Within LAK, Ru3Ni2Al5 [P2/m] (-0.75% biaxial strain in the (001) plane) is found to have a DOS near EF (about ±0.2 eV) of 0.204 states/eV per atom.
Within PBEsol, Y2AgZn4Ga3 [P-4m2] is found to have a formation enthalpy of -0.43 eV/atom.
zircon-type scandium phosphate [I4₁/amd] (+2.4% [100] uniaxial strain) was studied in mBJ, where its orientationally averaged effective hole mass (harmonic average) equals 3.106 m0.
Within GW (G0W0 from r2SCAN), tetragonal AuCsC₂ [P4₂/mmc] is found to have a computed smallest direct gap of 3.481 eV.
In the lab, unstrained Ga2SeTe2 (defect zincblende, vacancies without long-range order, F-43m) shows a band gap of 1.27 eV (optical transmission and reflectance). Within GLLB-SC, orthorhombic Ga₂SeTe₂ [Imm2] (+2.25% strain along the [100] axis, no transverse cell relaxation) is found to have a computed band gap Eg of 2.01 eV.
monoclinic ZrSeTe [C2/m] was studied in MS2 (remark: doubtful: it includes the strain energy of another functional's geometry), where its ΔE relative to P1 equals -2.20 meV/atom.
Within PBEsol, cubic BeO₂ (beryllium peroxide) [Pa-3] (remark: without LO-TO splitting) is found to have a highest optical phonon frequency at Γ of 939 cm⁻¹.
Within LDA, trigonal Mo₂SSe₃ [P3m1] (+3% biaxial (0001) strain at constant perpendicular cell length) is found to have a computed band gap Eg of 0.29 eV.